Calculated properties

crystal  space group  system  method  remark  result  expt.
tetratantalum hafnium pentacarbide (HfTa4C5)  I4/mmm  -  PET-OMat-S (machine-learned potential)  -  wavenumber of the lowest-lying optical phonon at the Brillouin zone centre (negative if imaginary) 90.47 cm⁻¹  -
CaIn5Zn  P4/mmm  point defect Y_Ca, 1 in 4  PET-OMAD-S (machine-learned potential)  -  substitution energy -0.22 eV  -
Hf4C2AsSe  P-6m2  (11-20) surface, 6.8 Å film  PBEsol  -  surface energy per unit area 2.35 J/m2  -
Co8Si  I4/mmm  -  SevenNet-0 (machine-learned potential)  -  bulk modulus K 211 GPa  -
hafnium ditelluride (HfTe2)  P63mc  neutral point defect Hf_i, 24-atom cell  HSE06+D3(BJ)  -  near-Fermi-level density of states (DOS, window half-width ≈ 0.4 eV) 0.341 states/eV per atom  -
Mo4SSeTe6  P1  Sc substituting for Mo (site 2 of 4), 1 in 16  r2SCAN+rVV10  -  substitution energy -1.68 eV  -
Ba2CaS3  P-3m1  Cs substituting for Ba, 1 in 8  r2SCAN  -  unit cell dimension a 4.382 Å; c-axis lattice parameter 10.85 Å; ⟨d⟩ from the doped site to its 6 NNs 3.339 Å; change in cell volume per atom 1.636 %  -
AgTi2Zr3  P4/mmm  -  mTASK  -  near-Fermi-level density of states (DOS, window half-width ≈ 0.2 eV) 0.981 states/eV per atom  -
NTiW  I41md  point defect S_N, 1 in 10  r2SCAN  -  substitution energy 2.86 eV  -
AuNb2(100) surface  P4/nmm  6.7 Å film  HISS+SOC  -  computed bandgap energy 0.00 eV  -
AlHf2N  R-3m  -  SevenNet-0 (machine-learned potential)  -  heat of formation -1.13 eV/atom  -
CoFe5Ni4(110) surface  P4/mmm  3.5 Å film  r2SCAN+rVV10  -  total magnetic moment per atom 2.03 μ_B/atom  -
BaMgSi(010) surface  Pnma  9.5 Å film  PBEsol+D3  -  ionization energy 2.49 eV  -
zirconium disilicide (ZrSi2)  C2/c  point defect W_Zr, 1 in 10  optB88-vdW  -  near-Fermi-level density of states (DOS, window half-width ≈ 0.4 eV) 0.338 states/eV per atom  -
S4Se2Sn2Ta  P-3m1  point defect Ga_Sn, 1 in 8  HSE06+D3(BJ)  -  near-Fermi-level density of states (DOS, window half-width ≈ 0.4 eV) 0.255 states/eV per atom  -
TaAg4  I4/m  -  r2SCAN-L  -  near-Fermi-level density of states (DOS, window half-width ≈ 0.4 eV) 0.725 states/eV per atom  -
AlNi2Ti2  P4/mbm  -  EAM (force field)  -  wavenumber of the lowest-lying optical phonon at the Brillouin zone centre (negative if imaginary) -39.01 cm⁻¹  -
B2NiRh3(100) surface  C2/m  16.4 Å film  HSE06  doubtful: it includes the strain energy of another functional's geometry  surface energy per unit area 2.43 J/m2  -
Co3PdPt(11-20) surface  R3m  5.3 Å film  PBEsol  -  WF 4.73 eV  -
Heusler Au2InZr  -  neutral point defect V_In, 32-atom cell  r2SCAN  -  near-Fermi-level density of states (DOS, window half-width ≈ 0.4 eV) 0.337 states/eV per atom  -
TiNbCSn  P-3m1  neutral C vacancy (next to 6 Nb), 32-atom cell, from the pure elements  r2SCAN  -  formation energy E_f 2.14 eV  -
Ga2Mg3O6  R3m  neutral point defect V_O (site 3 of 6), 33-atom cell  revPBE0  -  computed largest eigenvalue gap in the neighborhood of the Fermi level 3.816 eV; computed ε(lowest unoccupied) − ε(highest occupied) 3.816 eV  -
Al4N3P(11-20) surface  P3m1  8.2 Å film  r2SCAN  -  ionization energy 4.61 eV  -
Au5Cr3  Cmmm  -  r2SCAN  not the ground state  unit cell dimension a 7.445 Å; b-axis lattice constant 8.477 Å; c-axis lattice parameter 4.326 Å  -
stannite-type Cu2SiTe4Zn  -  point defect Ir_Zn, 1 in 4  MS-PBEl  doubtful: it includes the strain energy of another functional's geometry  substitution energy 2.06 eV  -
lutetium pyrosilicate (Lu2Si2O7)  P21/m  point defect N_O (site 5 of 5), 1 in 28  HISS  -  computed ε(lowest unoccupied) − ε(highest occupied) 3.991 eV; net spin magnetization integrated over the cell 1 Bohr magnetons; maximum site-projected spin moment 0.602 Bohr magnetons  -
Rb2TlBr3  Immm  -  MACE-MPA-0 (machine-learned potential)  -  wavenumber of the lowest-lying optical phonon at the Brillouin zone centre (negative if imaginary) 16.99 cm⁻¹  -
Rh7V  Fm-3m  neutral point defect Vac_Rh (next to 10 Rh and 2 V), 32-atom cell, Rh-rich  rVV10  doubtful: it includes the strain energy of another functional's geometry  formation energy E_f 1.66 eV  -
potassium cyanamide (K2CN2)  C2/m  -  r2SCAN  -  unit cell dimension a 5.781 Å; b-axis lattice constant 5.687 Å; c-axis lattice parameter 5.743 Å  a = 5.762, b = 5.669, c = 5.756 Å (X-ray diffraction, on the paper's own axes)
C6CrNb2V3W2  Pm  -  MACE-MPA-0 (machine-learned potential)  -  volume per atom 10.8 Å3/atom  -
bismuth oxytelluride (Bi2O2Te)  I4/mmm  point defect Y_Bi, 1 in 10  PBEsol  -  near-Fermi-level density of states (DOS, window half-width ≈ 0.4 eV) 0.048 states/eV per atom  -
PbSSeSn(010) surface  Cm  4.2 Å film  HSE06  -  electron affinity χ 3.73 eV  -